DFT results

Na3SbS3 (sodium thioantimonate(III)) in R3c, at p = 4 GPa by PET-OMat-S (machine-learned potential) → volume 21 Å³ per atom
Ba2InNbO6 (barium indium niobate) in P4/mmm, ε_biax = -0.5% in the (001) plane by vdW-DF2 (remark: doubtful: the gap is so narrow that the bands may be inverted) → average electron effective mass 0.46 m_0
OsMnVZr in F-43m by PBE+rVV10L → enthalpy of formation -0.2 eV per atom
TiNbS4 in P-6m2, +3.38% [11-20]/[1-100] shear strain by PBE+D3(BJ) → N(E) within ~0.2 eV of EF 0.535 states/eV per atom, strain energy 3.906 meV atom⁻¹, shearing stress 1.967 GPa
ScIn5N6 in P31m, fixed In5AlN6 cell by r2SCAN+D3(BJ)-ATM → computed minimum direct band gap 1.167 eV
Si2C3 in I-4m2, under uniaxial strain of +1.2% in the [001] direction by LAK → volume 10 Å³ per atom
Si5C4Sn in R3m, at p = 20 GPa by DFT-LDA → computed bandgap 0.0 eV
KLaHfTiO6 in Pmm2 by DFT (PBEsol) → computed bandgap 2.2 eV
Sc2YLaO6 in P-3m1 by DFT (PBEsol) → volume 14 Å³ per atom
NiGeAs in F-43m by SevenNet-0 (machine-learned potential) → softest optical mode frequency at q = 0 (negative if unstable) 100.2 cm-1
SrZrO3 (strontium zirconium oxide) in P6_3/mmc by AM05 → average electron effective mass 0.65 m_0
Ge3Si3N8 in P-6, ε_biax = +0.8% in the (0001) plane by DFT (PBEsol) → average electron effective mass 0.36 m_0
SiGe in P63/mmc by LAK (remark: doubtful: it includes the strain energy of another functional's geometry) → structural energy difference relative to the Cm form 598.5 meV atom⁻¹
α-germanium monotelluride in R3m by DFT (PBEsol) (remark: without LO-TO splitting) → maximum zone-center phonon frequency (no LO-TO splitting) 122 cm-1 [measured: highest zone-centre phonon = 123 cm⁻¹ (rhombohedral, A1 mode, Raman)]
NbZrHf2O8 in Pmm2, under uniaxial strain of -0.75% in the [100] direction by DFT (PBE) → strain energy 0.490 meV atom⁻¹, uniaxial stress (+ tensile, − compressive) -1.804 GPa
NiRuSi2 in P2_1, ε_biax = +1.6% in the (100) plane by DFT-LDA (remark: without LO-TO splitting) → maximum zone-center phonon frequency (no LO-TO splitting) 441 cm-1
W3MoS8 in Imm2, -1% biaxial strain in the (010) plane by PBE+D3(BJ) → computed bandgap 0.9 eV [measured: Mo0.25W0.75S2 (alloy, P63/mmc): optical gap = 1.9 eV (1 layer, reflectance contrast at room temperature)]
AuCu2AsS4 in P-42m by DFT (PBE) → cell length a 5.499 Å, lattice parameter c 5.340 Å, density 5.421 g/cm^3, average nearest-neighbor distance 2.336 Å
Li2TaNbO6 in C2, +1% uniaxial strain along [010] by MACE-MPA-0+D3(BJ) (machine-learned potential) → volume 12 Å³ per atom
elpasolite ScLiK2F6, at p = 6 GPa by HSE03 → computed minimum direct band gap 9.105 eV
HfSi3O8 in C2/m, fixed TiSi3O8 cell by DFT (PBEsol) → average nearest-neighbor distance 1.779 Å, ⟨d⟩ from the Hf site to its 6 NNs 1.995 Å
TeO2 in P42/mnm by SevenNet-l3i5 (machine-learned potential) → structural energy difference relative to the P41212 form 215.1 meV atom⁻¹
MoSi2-type Au2Al by DFT (PBE) (remark: without LO-TO splitting) → maximum zone-center phonon frequency (no LO-TO splitting) 182 cm-1
TcN (technetium mononitride) in P6_3/mmc by PET-MAD-S 1.6 (machine-learned potential) → volume 10 Å³ per atom
PbSi2N4 in Pm by DFT (PBEsol) (remark: doubtful) → direction-averaged hole mass mh (harmonic mean) 2.229 m_0
HgMgO2 in Pmn2_1 by SevenNet-0 (machine-learned potential) → Hill shear modulus 23.78 GPa, Hill-averaged Young's modulus 65.67 GPa
ZnBe3O4 in Amm2 by RPBE → computed bandgap 3.7 eV
CsCl-type AgGd by r2SCAN meta-GGA → volume 24 Å³ per atom [measured: volume = 24.76 Å³/atom (diffraction)]
KH2N in I-4 by DFT (PBEsol) → density 1.191 g/cm^3, average nearest-neighbor distance 1.471 Å, cell length a 6.820 Å, lattice parameter c 13.22 Å, mean first-shell distance at the K site 3.015 Å [measured: KH2N (P21/m): density = 1.64 g/cm³ (298 K)]
HgS in I4/mmm by DFT-LDA → N(E) within ~0.4 eV of EF 0.385 states/eV per atom
cubic perovskite yttrium orthoaluminate, at p = 2.5 GPa by PBE0@PBE → computed minimum direct band gap 6.101 eV
ScLaBaO4 in I4mm by DFT (PBEsol) → volume 15 Å³ per atom